O3SrTi (P4mm, no. 99), biaxial ε∥ = +1.6%, (001) plane
functional: GW (G0W0@LDA)
calculated direct gap Eg,dir: 3.679 eV
experiment: unstrained O3SrTi (cubic perovskite): smallest direct gap = 3.75 eV (298 K, Gamma-Gamma)

Cu2GaAlO4 (P2/m)
functional: HSE03
calculated direct gap Eg,dir: 2.786 eV

S2Se2TiZr (P3m1, no. 156), biaxial ε∥ = -1%, (0001) plane
functional: HSE06
remark: doubtful: the step to a band edge, which was taken from another method's bands, may not hold here
calculated direct gap Eg,dir: 0.755 eV

β-BiI (C2/m), +1.5% biaxial strain in the (001) plane
functional: HSE06
calculated direct gap Eg,dir: 0.966 eV
experiment: BiI (C2/m): band gap = 0.12 eV (at 316 K, by angle-resolved photoemission, on a single crystal)

CuAu-type As2GaIn
functional: HSE06
calculated direct gap Eg,dir: 0.715 eV
experiment: Ga0.5In0.5As (alloy, F-43m): band gap = 0.81 eV

AlBN2 (P-6m2, no. 187)
functional: r2SCAN
calculated direct gap Eg,dir: 2.318 eV

O3PbZr (Amm2, no. 38), +2% (001) biaxial strain, out-of-plane dimension fixed
functional: HSE06@PBE
calculated direct gap Eg,dir: 3.983 eV

Mg6S3SeTe2 (P3m1, no. 156)
functional: HSEsol
calculated direct gap Eg,dir: 2.272 eV

WMoS3Te (P3m1), +2.25% shear strain between [1-100] and [0001]
functional: PBE+D3(BJ)
calculated direct gap Eg,dir: 1.254 eV

MgO2Zn (P-4m2, no. 115), biaxial ε∥ = -2%, (001) plane
functional: PBEsol
calculated direct gap Eg,dir: 2.015 eV
experiment: MgO2Zn (alloy, P63mc): band gap = 4.5 eV (film)

Br5CoCs3 (I4/mcm, no. 140), AFM stacking of FM (101) layers
functional: PBEsol
calculated direct gap Eg,dir: 0.855 eV

HfS6Zr2, two-dimensional crystal, uniaxial ΔL/L0 = +0.75% along the in-plane direction orthogonal to a shortest lattice vector
functional: HSE06@PBE
calculated direct gap Eg,dir: 2.272 eV

AsClTe, two-dimensional crystal
functional: HSE06
calculated direct gap Eg,dir: 2.771 eV

O6Pb2TiZr (Pmm2, no. 25), biaxial ε∥ = -0.75%, (001) plane
functional: PBEsol
calculated direct gap Eg,dir: 2.309 eV

Ge3Si (R3m)
functional: PBEsol
calculated direct gap Eg,dir: 0.352 eV

ScInGa2O6 (R3), +0.8% biaxial strain in the (0001) plane
functional: HSE06
calculated direct gap Eg,dir: 4.150 eV

Al2CaO6Zr (P4/mmm, no. 123)
functional: PBEsol
calculated direct gap Eg,dir: 2.441 eV

Ge2SSe (Pmn2_1, no. 31), biaxial ε∥ = -1.2%, (010) plane
functional: HSE06@PBE
calculated direct gap Eg,dir: 1.502 eV
experiment: unstrained Ge2SSe (alloy, Pnma): smallest direct gap = 1.38 eV (polarised absorption and photoreflectance)

SrBaTi2O6 (P4/mmm)
functional: LDA
calculated direct gap Eg,dir: 1.760 eV
experiment: SrBaTi2O6 (alloy, Pm-3m): smallest direct gap = 3.96 eV (film, optical transmittance)

Ge3N8Si3 (R-3m, no. 166), biaxial ε∥ = +1.5%, (0001) plane
functional: HSE06@PBE
calculated direct gap Eg,dir: 2.765 eV

AlGa2P3 (P3m1, no. 156)
functional: GW (G0W0@PBE)
calculated direct gap Eg,dir: 2.606 eV

BrISn, two-dimensional crystal, keeping the PbBrI lattice
functional: PBEsol
calculated direct gap Eg,dir: 2.544 eV

alpha-NaVO3 (C2/c), +2% biaxial strain in the (001) plane, other dimensions held
functional: rSCAN
calculated direct gap Eg,dir: 3.498 eV
experiment: unstrained NaVO3 (C2/c): band gap = 3.1 eV (powder, 295 K, diffuse reflectance)

willemite-II N4Si3, under an applied pressure of 20 GPa
functional: HSE06
calculated direct gap Eg,dir: 5.897 eV
experiment: N4Si3 (c (cubic), Fd-3m) at ambient pressure: band gap = 4.8 eV

MgCd5S6 (P31m), +3% uniaxial strain along [0001], other dimensions held
functional: GLLB-SC
calculated direct gap Eg,dir: 2.749 eV

3C-CSi (F-43m, no. 216), biaxial ε∥ = -1%, (001) plane
functional: SCAN
calculated direct gap Eg,dir: 5.052 eV
experiment: unstrained CSi (3C, F-43m): smallest direct gap = 6.0 eV (298 K)

W2MoSi6 (C222)
functional: r²SCAN+rVV10
remark: doubtful: the gap is so narrow that the bands may be crossed or inverted
calculated direct gap Eg,dir: 0.637 eV

GaAl3N4 (Cm), +1% biaxial strain in the (001) plane
functional: HSE06@PBE
calculated direct gap Eg,dir: 4.708 eV
experiment: GaAl3N4 (alloy, P63mc): band gap = 5.2 eV (film, doped, 295 K, photoluminescence)

Al3As4In4P3 (R3m, no. 160), biaxial ε∥ = -0.5%, (0001) plane
functional: PBE
calculated direct gap Eg,dir: 0.265 eV

AuCs3Se (P6_3/mmc, no. 194), keeping the Cs3AuS lattice
functional: r2SCAN
calculated direct gap Eg,dir: 1.860 eV

SnTe, two-dimensional crystal
functional: PBEsol
calculated direct gap Eg,dir: 0.642 eV

chalcopyrite ZnGeAs2 (I-42d)
functional: PBE+D3(BJ)
remark: doubtful: the gap is so narrow that the bands may be crossed or inverted
calculated direct gap Eg,dir: 0.098 eV
experiment: band gap = 1.16 eV (chalcopyrite)